At the SevenNet-l3i5 (machine-learned potential) level, HfZrN [Cmmm] ((1+1) SL) shows a θD from the mean sound velocity of 316.7 K.
At the DFT-r2SCAN level, CdSe [Fm3̄m] (remark: doubtful) shows a near-Fermi-level density of states (DOS, window half-width ≈ 0.4 eV) of 0.089 states/eV per atom.
At the DFT-PBEsol level, YPtZn [I4mm] shows a lattice constant a of 3.507 Å, a lattice parameter c of 9.043 Å, a ρ of 10.43 g/cm3, a mean distance to the closest neighbouring atom of 2.793 Å and a Pt–neighbour distance averaged over the 14 closest atoms of 3.078 Å.
At the DFT-PBEsol level, ZrTiTa₂W₂ [Pmna] ((2+2) SL) shows a Zr–neighbour distance averaged over the 6 closest atoms of 2.694 Å.
According to PBE+D3(BJ), MoReS₂Te₂ [Cm] has an E_form of -0.35 eV per atom.
At the DFT-PBEsol level, Ga3P2As [P-4m2] shows a calculated energy band gap of 1.26 eV.
According to HSE03, Eu₄SeSTe₂ [P4/mmm] ((1+1) SL) has a calculated energy band gap of 0.00 eV.
At the DFT-r2SCAN level, YScAlInN₄ [Cm] ((1+1) SL) shows an E_form of -1.25 eV per atom.
According to PW91, InAlGaN₂Sb [Cm] ((1+1) SL) (remark: doubtful: it includes the strain energy of another functional's geometry) has an E_form of -0.27 eV per atom.
At the PBE+D3 level, a 2D sheet of BiSbTe₃ (bilayer, 180° twist, Te on top of Te) (remark: doubtful) shows an ionization potential (IP) of 4.99 eV.
According to RPBE, FeMnB₂ [Pmn2₁] has a net magnetic moment μ of 0.80 μB per atom. Measurements on FeMnB2 (alloy, Pnma) find a saturation moment per atom of 0.6816 μB (magnetometry).
At the DFT-PBEsol level, HfNbSi₂C₄ [P3m1] ((2+2) SL) shows an E_form of 0.05 eV per atom.
According to GFN1-xTB (tight binding), Al₂Ga₂P₃N [Amm2] ((1+1) SL) has a cell volume per atom of 19.7 Å^3/atom.
At the optB88-vdW level, HfCoNi [Imma] ((1+1) SL) shows a net magnetic moment μ of 0.00 μB per atom.
According to DFT (LDA), a 2D sheet of WTe₂ (2L, parallel orientation, Te eclipsing Te) has an ionization potential (IP) of 4.22 eV.
According to DFT-PBE, TiVMo [Imma] has a cell volume per atom of 16.1 Å^3/atom.
According to PBE+D3(BJ), Sn₂Ge₂S₄Se₃Te [P3m1] ((2+2) SL) has an E_form of -0.28 eV per atom.
At the DFT-PBE level, Al2AsP [P4/mmm] (1 + 1 superlattice) shows a cell volume per atom of 17.5 Å^3/atom.
At the MACE-MPA-0 (machine-learned potential) level, ordered Cd₀.₅Zn₀.₅Te [P3m1] shows a cell volume per atom of 33.2 Å^3/atom.
At the r²SCAN+rVV10 level, TaNbSb4 [P2/m] (1 + 1 superlattice) shows a near-Fermi-level density of states (DOS, window half-width ≈ 0.4 eV) of 0.184 states/eV per atom.
At the DFT-r2SCAN level, WVO₄ [Pnc2] shows a ρ of 7.658 g/cm3, a mean distance to the closest neighbouring atom of 1.947 Å, a lattice constant a of 5.053 Å, a unit cell dimension b of 4.562 Å, a lattice parameter c of 5.622 Å and a W–neighbour distance averaged over the 6 closest atoms of 1.957 Å.
According to optB86b-vdW, a sheet of WSeTe (two layers, parallel, Se over a hollow) (remark: doubtful) has an electron affinity of 3.36 eV.
According to vdW-DF2, a 2D sheet of TiS₂ (2L, parallel orientation, S eclipsing S) has an adhesion energy between the two layers of 0.278 J m⁻².
According to DFT-PBEsol, PbZrO₃ [P4mm] has an orientationally averaged effective hole mass (harmonic average) of 0.564 m_0.
At the DFT-PBEsol level, ordered Sn₀.₂₅Ge₀.₇₅S [Pm] shows a cell volume per atom of 20.7 Å^3/atom.
According to DFT-PBE, ScNbO4 [Cmmm] has an E_form of -3.06 eV per atom.
According to TPSS, TiCrN₂ [P4/mmm] has a calculated energy band gap of 0.00 eV.
At the LDA (VWN) level, a 2D sheet of TaS₂ (two monolayers stacked with a 180° twist, sulfur over hollow sites) shows a calculated energy band gap of 0.00 eV.
According to PBE+D3(BJ), ZnCdSeTe [Pmm2] ((1+1) SL) has an orientationally averaged effective hole mass (harmonic average) of 0.144 m_0.
At the DFT-PBEsol level, CdZnO2 [P3m1] shows a lattice constant a of 3.380 Å, a lattice parameter c of 5.636 Å, a ρ of 6.248 g/cm3, a mean distance to the closest neighbouring atom of 2.018 Å and a Cd–neighbour distance averaged over the 4 closest atoms of 2.170 Å.
According to DFT (LDA), ScTaRuFe [P4mm] has a near-Fermi-level density of states (DOS, window half-width ≈ 0.4 eV) of 0.458 states/eV per atom.
According to rev-vdW-DF2, a 2D sheet of CdCl₂ (bilayer, 0° twist, Cl atop Cd) has a calculated energy band gap of 3.57 eV.